Simulation summary

DFT-PBEsol run on Ta5Pt (C2/m) finished: Debye temperature from elastic constants = 278.8 K
DFT-r2SCAN run on SrTiPd2Al (I-4m2), on the lattice of SrScPd2Al finished: avg. NN distance r_NN = 2.763 Å, mean bond length between the Ti site and its 4 nearest neighbours = 2.611 Å
DFT-PBEsol run on Hf2TiGeO8 (C222), on the lattice of Hf2SnGeO8 finished: mean electronic dielectric constant ε_∞ = 4.859, long-wavelength refractive index n_∞ averaged over polarisation directions = 2.204
MS2 run on IrAlS (Pmn21) finished: average electron effective mass = 0.64 m₀
DFT (LDA) run on rock-salt GaN finished: enthalpy of formation = -0.36 eV/atom; vs experiment: GaN (P63mc): formation enthalpy = -160 kJ/mol (298 K, thermochemical tables)
vdW-DF-cx run on ZnCrF6 (R-3) (remark: doubtful: it includes the strain energy of another functional's geometry) finished: enthalpy of formation = -2.52 eV/atom
DFT-r2SCAN run on GaAl2N3 (P3m1), at 1.5 GPa finished: volume change = -0.708 %
DFT-PBEsol run on TiNb2Pt (P42/mmc) finished: intrinsic resistivity at 300 K = 39.2 μΩ·cm
SevenNet-l3i5 (machine-learned potential) run on Ta2ZrGe6 (C222) finished: Voigt–Reuss–Hill shear modulus = 69.92 GPa, Hill-averaged Young's modulus = 177.0 GPa, Poisson's ratio (Voigt–Reuss–Hill average) = 0.266, polycrystalline longitudinal sound velocity = 4.783 km s⁻¹, speed of sound (shear waves, polycrystal) = 2.701 km s⁻¹, Debye temperature from elastic constants = 347.1 K
DFT-HSE06 run on Cd5S3Te2 (I-4m2), -2.25% uniaxial strain along [001] (remark: without LO-TO splitting) finished: maximum zone-center phonon frequency (no LO-TO splitting) = 264 1/cm
DFT-r2SCAN run on YZr2Rh3 (P4/mmm) finished: volume = 18.6 Å³/atom
r2SCAN+D3(BJ) run on In2Ga2TeSe2S (Cm) finished: orientationally averaged effective hole mass (harmonic average) = 0.364 m₀, frequency of the highest optical mode at Γ in the computed cell = 287.5 1/cm, formation energy referenced to the Cm phases of In4TeSe2S and Ga4TeSe2S = 13.05 meV atom⁻¹
DFT-r2SCAN run on NbFeAs (F-43m) (remark: without LO-TO splitting) finished: maximum zone-center phonon frequency (no LO-TO splitting) = 284 1/cm
PBEsol+D3(BJ) run on BeS (P-3m1), -2% biaxial strain in the (0001) plane finished: calculated minimum direct band gap = 4.735 eV
DFT-PBEsol run on TiMn3Au8 (Immm) (remark: doubtful: it relaxed to a cell whose proportions differ from the given one's by over 8%) finished: calculated energy band gap = 0.00 eV
DFT-HSE06 run on CaScCu2Pb2 (P-3m1), +1.5% biaxial strain in the (0001) plane (remark: doubtful) finished: total energy per atom referenced to zero strain = 4.584 meV atom⁻¹
evGW0@PBEsol run on RbBa2TaO5 (Immm) finished: calculated energy band gap = 4.87 eV
DFT-HSE06 run on HfTiSi (P4/nmm) finished: average DOS within approximately ±0.2 eV of the Fermi level = 0.618 states/eV per atom, Voigt–Reuss–Hill shear modulus = 75.10 GPa, Hill-averaged Young's modulus = 192.6 GPa, elastic stiffness constant C11 = 196.8 GPa, elastic stiffness constant C12 = 123.8 GPa, elastic stiffness constant C13 = 96.98 GPa
DFT-r2SCAN run on InAl4P2As3 (R3m) finished: unit cell dimension a = 4.012 Å, unit cell dimension c = 49.35 Å, ρ = 3.689 g/cc, avg. NN distance r_NN = 2.437 Å
DFT (LDA) run on Sr2AuAs (R3m) finished: volume = 30.4 Å³/atom
DFT-r2SCAN run on Mo4Al3 (P6/mmm), on the lattice of Nb4Al3 (remark: doubtful: the average over energy may be far from the value at the Fermi level itself, and can even change the other way) finished: average DOS within approximately ±0.2 eV of the Fermi level = 0.697 states/eV per atom
MACE-MPA-0 (machine-learned potential) run on ordered Ba2.5Ca1.5Cd (P1) finished: enthalpy of formation = -0.10 eV/atom
CAM-B3LYP run on HgZn4SSe4 (R3m) finished: lowest optical-branch frequency at the BZ center (negative for an imaginary mode) = 28.67 1/cm
r2SCAN+rVV10 run on Fe3Ni3Sb2As (P-6) (remark: not the ground state) finished: average DOS within approximately ±0.2 eV of the Fermi level = 0.633 states/eV per atom, spin polarization near E_F = -27.12 %, maximum local spin moment = 2.890 μB
DFT-PBEsol run on Nb4CN2 (I-4m2) finished: volume = 11.9 Å³/atom
PET-OMAD-S (machine-learned potential) run on Ge3PbC4 (Pm) (remark: without LO-TO splitting) finished: maximum zone-center phonon frequency (no LO-TO splitting) = 1122 1/cm
DFT-r2SCAN run on Hg3In3As2PSe3 (Cm), +1.5% biaxial strain in the (010) plane finished: unit cell dimension a = 7.567 Å, unit-cell edge length b = 12.75 Å, unit cell dimension c = 7.629 Å, ρ = 6.522 g/cc, avg. NN distance r_NN = 2.587 Å, smallest first-neighbour distance of phosphorus = 2.500 Å
DFT-PBEsol run on RhCu2Al (I4/mmm) finished: average DOS within approximately ±0.2 eV of the Fermi level = 0.491 states/eV per atom, average v_F = 5.636 10⁵ m/s, Voigt–Reuss–Hill shear modulus = 46.42 GPa, Hill-averaged Young's modulus = 128.2 GPa, elastic stiffness constant C11 = 207.9 GPa, elastic stiffness constant C12 = 188.8 GPa
DFT-PBEsol run on Cs2SnCd2Te4 (C2/m), on the lattice of Rb2SnCd2Te4 (remark: without LO-TO splitting) finished: maximum zone-center phonon frequency (no LO-TO splitting) = 164 1/cm
DFT-r2SCAN run on BeAlSiP3 (Cc) (remark: doubtful) finished: average electron effective mass = 0.35 m₀
MS-B86bl run on SiSeSF5 (Cm) (remark: doubtful: it includes the strain energy of another functional's geometry) finished: formation energy referenced to the C2/m phases of SiSe2F5 and SiS2F5 = -11.30 meV atom⁻¹
DFT-PBEsol run on TiNb2Mo2N5 (P3m1) finished: lowest optical-branch frequency at the BZ center (negative for an imaginary mode) = 105.5 1/cm, phonon resistivity ρ_ph perpendicular to c at T = 300 K = 50.99 μΩ·cm, ρ_ph(300 K) along c = 241.5 μΩ·cm, λ_e-ph = 0.501, electron mean free path λ (300 K) = 4.511 nm